[LAK] rhombohedral NiBaTe₂O₈ in R-3: net magnetization = 0.2 μB/atom
[v2-sregTM] tetragonal Al₅CoPt₄ in P4/mmm, [001], [100] shear strain component = +3%: net magnetization = 0.1 μB/atom
[HSE06] orthorhombic MnCsFrF₅ in Pmmm: net magnetization = 0.0 μB/atom
[PBEsol] tetragonal Cu₂PtMn in P4/mmm, under 2.5 GPa pressure: net magnetization = 1.1 μB/atom
[r2SCAN] orthorhombic CoIr₂Ru in Pmmm, all spins aligned parallel (remark: doubtful): net magnetization = 0.4 μB/atom
[LDA] NiAs-type CrTe: net magnetization = 1.4 μB/atom [lab value: saturation moment per atom 1.25 μB]
[HSE06] orthorhombic UAs₂ in Pnma, +3.6% (100) biaxial strain, out-of-plane dimension fixed: net magnetization = 0.7 μB/atom
[PBEsol] orthorhombic Pt₃Ir₃Cr₂ in Fmmm: net magnetization = 0.5 μB/atom
[r2SCAN+rVV10] tetragonal Pt₅Cr₃ in P4/mmm: net magnetization = 1.2 μB/atom
[PBEsol] tetragonal Co₈Ti in I4/mmm, uniaxially strained by -1.6% along [001]: net magnetization = 1.1 μB/atom
[r2SCAN] tetragonal RuPt₂CoFe₆ in P4mm: net magnetization = 2.0 μB/atom
[r2SCAN+rVV10] orthorhombic Ir₃FeNb₂ in Cmmm: net magnetization = 0.2 μB/atom
[HSE06] tetragonal Co₂TiSc in P4/mmm (remark: doubtful): net magnetization = 0.3 μB/atom
[SCAN+rVV10] tetragonal Ni₈Mg in I4/mmm: net magnetization = 0.5 μB/atom
[r2SCAN] monoclinic HgMnF₂ in C2/m, (001) in-plane biaxial strain of +3%: net magnetization = 0.0 μB/atom
[PBEsol+SOC] trigonal TiLiNa₂Cl₆ in P-3m1: net magnetization = 0.1 μB/atom
[TPSS] orthorhombic IrRuNb₂O₈ in Imm2: net magnetization = 0.1 μB/atom
[r2SCAN] AmOBr, 2D form, under an in-plane biaxial strain of +0.75%: net magnetization = 2.0 μB/atom
[HSE06] trigonal CrV₂S₄Se₂ in P3m1: net magnetization = 0.2 μB/atom
[PBEsol] orthorhombic PdFe₅Mn₂ in Imm2 (remark: not the ground state): net magnetization = 0.4 μB/atom
[HISS] monoclinic Cu₅AgNi₂ in C2/m, (010) in-plane biaxial strain of -2%: net magnetization = 0.2 μB/atom
[PBEsol+SOC] orthorhombic Bi₂Np in Cmce: net magnetization = 1.2 μB/atom
[TPSS] tetragonal Bi₂Cr₂Ra in I4/mmm, under 2 GPa pressure: net magnetization = 0.0 μB/atom
[LDA] triple perovskite Nb₂CoBa₃O₉: net magnetization = 0.2 μB/atom [lab value: saturation moment per atom 0.14 μB (powder, in a saturating field, 0.64 K, high-field VSM)]
[LDA] cubic Mn₃Si in Pm-3n, ferromagnetic order: net magnetization = 0.3 μB/atom
[WC] tetragonal Co₆NiTi in P4/mmm, ordered, space group P4/mmm, 67% unlike pairs: net magnetization = 1.0 μB/atom
[HSE06] tetragonal CuUP₂ in I4/mmm, (001) in-plane biaxial strain of +4.5%: net magnetization = 0.5 μB/atom [lab value: CuUP2 (I4/mmm): net moment 0.245 μB/atom (by magnetic measurements, on a single crystal)]
[HSE12s] cubic Sn₁₂Cr in Im-3: net magnetization = 0.3 μB/atom
[r2SCAN] hexagonal SnNi₇ in P-6m2, (0001) in-plane biaxial strain of -2.4%: net magnetization = 0.4 μB/atom
[rVV10] monoclinic VTa₂TiS₈ in P2/m: net magnetization = 0.1 μB/atom
[HSE06] orthorhombic RhCo₅Mo₂ in Amm2, +3% (010) biaxial strain, out-of-plane dimension fixed: net magnetization = 1.0 μB/atom
[WC] monoclinic MnF₃ in C2/c, ++−− spin pattern: net magnetization = 0.0 μB/atom